Computed values

| crystal | symmetry | system | method | remark | result | experiment |
|---|---|---|---|---|---|---|
| monoclinic Sc4Mn4SiGe3 | Pm | - | HSE06 hybrid DFT | not the ground state | computed band gap 0.00 eV | - |
| β-ZnP2 | P21/c | Cu substituting for Zn (site 1 of 2), 1 in 8 | r2SCAN+D3(BJ)-ATM+SOC | - | computed widest gap near the Fermi level 0.750 eV; computed gap between filled and empty levels 0.000 eV | undoped ZnP2 (beta, monoclinic, P21/c): band gap = 1.6 eV (exciton optical spectroscopy) |
| rhombohedral MgHg2Zn2Te5 | R3m | Ga replacing Hg (Ga_Hg) (site 1 of 2), 1 in 8 | HSE06 hybrid DFT | - | computed widest gap near the Fermi level 0.740 eV; computed gap between filled and empty levels 0.000 eV | - |
| cubic V4CoRu3 | Im-3m | - | r2SCAN meta-GGA | - | magnetic moment 0.53 μB per atom | - |